DFT results

r2SCAN meta-GGA gives K2TeI2Br2 [Amm2] a volume per atom of 41 A^3/atom. MS-PBEl predicts that molybdenum(III) chloride (MoCl3) [Pm-3m, No. 221] (P = 0.5 GPa) has a volume per atom of 27 A^3/atom. In experiments on MoCl3 (C2/c) at ambient pressure, the volume is 22.32 Å³/atom (diffraction). OFR2 predicts that the Mg-Sn-Al compound Mg6SnAl [P4/mmm, No. 123] has a volume per atom of 21 A^3/atom. rVV10 predicts that C3H9ClSi [P21/m, No. 11] has a volume per atom of 11 A^3/atom. When it is measured, the volume is 11.72 Å³/atom (157 K, diffraction). PET-MAD-S 1.6 (machine-learned potential) predicts that SnMgS2 (tin magnesium sulfide) [R-3m, No. 166] (P = 1.5 GPa) has a volume per atom of 21 A^3/atom. SevenNet-l3i5+D3(BJ) (machine-learned potential) predicts that C2H8CdI2N4O2 [P21/c, No. 14] has a volume per atom of 13 A^3/atom. r2SCAN meta-GGA predicts that La2STeH2 [P-3m1, No. 164] (uniaxial [1-100] strain of +2%) has a volume per atom of 21 A^3/atom. GGA-PBEsol predicts that Cs2Rb2Hg2PAs [Pm, No. 6] has a volume per atom of 39 A^3/atom.